crystal  space group  system  theory  remark  result  lab value
ScGaAl$_{2}$N$_{4}$  P3m1  V$_\text{N}^{×}$ (next to 3 Ga and 1 Sc), 32-site supercell  LAK  doubtful  net spin moment of the cell 0.125 μB; largest spin moment on one atom 0.014 μB  -
zircon-type HfSiO$_{4}$  -  -  GGA-PBEsol  -  hole mass (harmonic mean over directions) 2.337 m_e; highest zone-centre vibration of the computed cell 1017 cm⁻¹  -
W$_{2}$GeSi$_{3}$  Cmmm  -  AM05  doubtful: it includes the strain energy of another functional's geometry  formation energy -0.37 eV per atom  -
CsMn$_{2}$P$_{2}$(101)  I4/mmm  d$_{slab}$ = 7.3 Å  GGA-PBEsol  -  mean distance to the nearest neighbour 2.477 Å; distance between the film's outermost nuclei 6.009 Å; shortest distance between two atoms 2.191 Å  -
CoCuAl3  P3m1  Ni substituting for Cu, 1 in 6  GGA-PBEsol  -  substitution energy -0.74 eV  -
Al$_{3}$PAs$_{2}$(100)  I-4m2  d$_{slab}$ = 10.0 Å  PBEsol+D3(BJ)  -  calculated band gap 0.81 eV  -
GeBi$_{2}$Te$_{4}$  R3m  two-dimensional crystal, 2-layer slab  rev-vdW-DF2  doubtful  work function 4.46 eV  -
Si$_{3}$Ge$_{2}$Sn  Imm2  -  PET-MAD-S 1.6 (machine-learned potential)  -  formation energy 0.08 eV per atom  -
ZrSnSe2Te2  P2/m  -  PBE+D3(BJ)  -  mean spacing of the layers 6.395 Å  -
β-La  -  -  DFT-LDA  -  density of states within about 0.2 eV of the Fermi level 1.714 states/eV per atom; mean Fermi velocity 4.270 10⁵ m/s  -
rock-salt ScN  -  -  GGA-PBEsol  -  Poisson's ratio (Hill average) 0.190; longitudinal speed of sound in a polycrystal 9.969 km/s; transverse speed of sound in a polycrystal 6.165 km/s; elastic Debye temperature 906.6 K  Debye temperature = 721 K
CoNiGeSi(001)  P2$_{1}$  d$_{slab}$ = 13.6 Å  GGA-PBEsol  -  density of states within about 0.2 eV of the Fermi level 0.406 states/eV per atom  -
GeO  P4/nmm  sheet, 2 layers  r2SCAN+rVV10  -  electron affinity 3.43 eV  -
Co$_{3}$Ag  Pm-3m  -  r2SCAN+rVV10  doubtful: it includes the strain energy of another functional's geometry  energy of mixing from Ag and Co in the Fm-3m structure 331.5 meV/atom  -
Mg$_{4}$CdCuO$_{6}$  P2/m  -  DFT-LDA  -  largest spin moment on one atom 0.551 μB  -
Y3AlN4  R-3m  -  GGA-PBEsol  -  lattice constant a 3.325 Å; lattice constant c 32.11 Å; density 5.666 g/cm³; mean distance to the nearest neighbour 2.320 Å; shortest distance between two atoms 2.215 Å  -
InTe  R3m  -  r2SCAN+D3(BJ)  -  volume 35.5 Å³ per atom  InTe (Fm-3m): volume = 29.22 Å³/atom (diffraction)
Ga3AlN4  Cmm2  neutral Ga-on-Al antisite, under +1% of biaxial strain in the (110) plane, 32-atom cell  DFT-LDA  -  mean outward shift of the defect site's first shell of neighbours 0.045 Å; largest shift of a host atom 0.046 Å  -
wurtzite CdTe  P63mc  -  revPBE+D3(BJ)  -  calculated band gap 1.00 eV  CdTe (P63mc): band gap = 1.47 eV (film, UV-Vis absorption)
GeSiO$_{4}$  P-42$_{1}$m  O$_\text{i}^{×}$, 24-site supercell  r2SCANh  -  calculated widest gap near the Fermi level 4.681 eV; calculated gap between filled and empty levels 4.681 eV  -
PtNiF$_{4}$  Cmmm  Cu$_\text{Ni}$, 1 in every 4 substituted  GGA-PBEsol  -  calculated gap between filled and empty levels 0.000 eV  -
LaAgF$_{4}$  R-3m  V$_\text{La}^{×}$, 24-atom supercell, elemental reference states  GGA-PBE  doubtful  formation energy 13.43 eV  -
Ga$_{3}$AsSb$_{2}$(11-20)  P3m1  d$_{slab}$ = 6.4 Å  GGA-PBEsol  -  ionization energy 4.70 eV  -
D022 TaAl$_{3}$  -  -  r2SCAN meta-GGA  -  volume 15.6 Å³ per atom  volume = 15.75 Å³/atom (293 K, diffraction)
Al$_{4}$P$_{2}$AsSb(11-20)  R3m  d$_{slab}$ = 6.1 Å  r2SCAN+D3(BJ)  -  ionization energy 5.33 eV  -
Al$_{6}$P$_{2}$As$_{3}$Sb  Cm  -  GGA-PBEsol  doubtful  electron effective mass 0.27 electron masses  -
cubic SrSnO3  Pm-3m  -  rigid-ion Morse (force field)  -  shear modulus (Hill average) 92.97 GPa; Young's modulus (Hill average) 232.5 GPa; elastic constant C11 288.4 GPa; elastic constant C12 88.64 GPa; elastic constant C44 88.63 GPa; Poisson's ratio (Hill average) 0.250  -
alpha-PtO$_{2}$  P-3m1  two-dimensional crystal, 3-layer slab  PBE+D3(BJ)  -  mean distance to the nearest neighbour 2.045 Å; height between the outermost atoms 10.31 Å; mean spacing of the layers 4.209 Å  -
SrAl$_{2}$Si$_{2}$(11-20)  P-3m1  d$_{slab}$ = 6.3 Å  PET-OMAD-S (machine-learned potential)  -  surface energy 0.90 J/m²  -
InGa$_{4}$P$_{3}$As$_{2}$(010)  Cm  d$_{slab}$ = 5.9 Å  r2SCAN meta-GGA  -  calculated band gap 0.57 eV  -
chalcopyrite AgGaSe2  I-42d  -  HSE06@PBE  -  calculated smallest direct gap 1.270 eV  band gap = 1.83 eV (direct)
MgZnF4  P-421m  -  GGA-PBE  doubtful  hole mass (harmonic mean over directions) 5.002 m_e  -